## antifluorite Li2S in Fm-3m
AM05 results
unit-cell edge length a: 5.685 Å
expt.: a = 5.708 Å (antifluorite)

## Cs2Ba3(P2O7)2 in #19
HSEsol results
mean atomic volume: 17.3 Å^3/atom
expt.: volume = 17.60 Å³/atom (296 K, diffraction)

## C15 lanthanum dialuminide
B3LYP results
mean atomic volume: 23.3 Å^3/atom

## YbB6 in Pm-3m
r2SCAN results
formation enthalpy: -0.47 eV atom⁻¹